{"compound": "samarium cobalt silicide (SmCoSi2)", "space_group": "Cmcm", "system": "(110) face", "method": "r2SCAN", "remark": "on (110), nearest to Si and Sm", "r2SCAN activation energy for dissociation of adsorbed NH3 [eV]": 0.85, "NH3 dissociated-state energy with the fragments next to each other (r2SCAN meta-GGA) [eV]": -1.37, "r2SCAN transition-state energy for NH3 dissociation [eV]": -0.205}
{"compound": "thorium iridium silicide (ThIr2Si2)", "space_group": "I4/mmm", "method": "r2SCAN", "atomic volume [Å^3/atom]": 17}
{"compound": "magnesium rhodium antimonide (Mg5Rh6Sb)", "space_group": "Immm", "method": "r2SCAN+rVV10", "elongation of the equilibrium crystal habit": 1.02, "flatness of the minimum-surface-energy crystal shape": 1, "⟨γ⟩_Wulff [J m-2]": 2.003, "nanoparticle formation energy (size 5 nm) [eV atom⁻¹]": -0.345, "Wulff crystal sphericity": 0.93}
{"compound": "SrGe7P10", "space_group": "P1", "method": "HSE06", "theoretical band gap [eV]": 1.3}
{"compound": "intermetallic FeCo4Al", "space_group": "P3m1", "method": "r2SCAN", "⟨γ⟩_Wulff [J m-2]": 2.42, "flatness of the minimum-surface-energy crystal shape": 1.01, "elongation of the equilibrium crystal habit": 1, "Wulff crystal sphericity": 0.95, "nanoparticle formation energy (size 5 nm) [eV atom⁻¹]": -0.009}
{"compound": "scandium silver aluminum silicide (Sc4AgAlSi4)", "space_group": "P4/m", "method": "r2SCAN", "rigidity modulus [GPa]": 75, "tensile modulus [GPa]": 181}
{"compound": "titanium vanadium oxide (Ti2VO5)", "space_group": "Cmcm", "method": "HSE06", "formation enthalpy [eV atom⁻¹]": -3.0}
{"compound": "intermetallic CaMg2Pt", "space_group": "Cmcm", "system": "Vac_Mg (q = 0) defect", "method": "r2SCAN", "vacancy-induced change in total magnetic moment [μB]": 0.00}
{"compound": "Nb7TaSi8O32", "space_group": "I-42m", "method": "r2SCAN", "rigidity modulus [GPa]": 85, "tensile modulus [GPa]": 225}
{"compound": "Sb17S27", "space_group": "P1", "method": "r2SCAN", "bulk modulus B0 [GPa]": 13}
{"compound": "titanium vanadium oxide (TiV2O7)", "space_group": "Pa-3", "system": "Ga_Ti defect", "method": "r2SCAN, against HSE06's band edges", "donor ionization energy ΔED from the conduction band edge [eV]": 2.53, "acceptor level above the VBM [eV]": 0.90, "energy separation between the deepest defect level and the nearest band edge [eV]": 0.90, "defect PL peak position [eV]": 2.03, "classical energy barrier to non-radiative capture at the defect [eV]": 1.36}
{"compound": "silver beryllium tin sulfide (Ag2BeSnS4)", "space_group": "I-42m", "system": "(102) face", "method": "r2SCAN", "surface energy γ [J m-2]": 0.5}
{"compound": "rock-salt YTe", "space_group": "Fm-3m", "experiment": "volume 28.57 Å³/atom (diffraction)", "method": "r2SCAN+rVV10", "atomic volume [Å^3/atom]": 29}
{"compound": "B-ditantalum pentoxide", "space_group": "C2/c", "experiment": "Ta2O5 (Pmmm): volume 12.73 Å³/atom (diffraction)", "method": "r2SCAN+rVV10", "atomic volume [Å^3/atom]": 12}
{"compound": "PrY11In12S36", "space_group": "Pm", "method": "HSE06+D3", "calculated density [g/cm^3]": 3.83, "energy relative to competing phases [meV/atom]": 126}
{"compound": "intermetallic Mg2CuAl", "space_group": "Cmcm", "method": "r2SCAN", "formation enthalpy [eV atom⁻¹]": -0.1}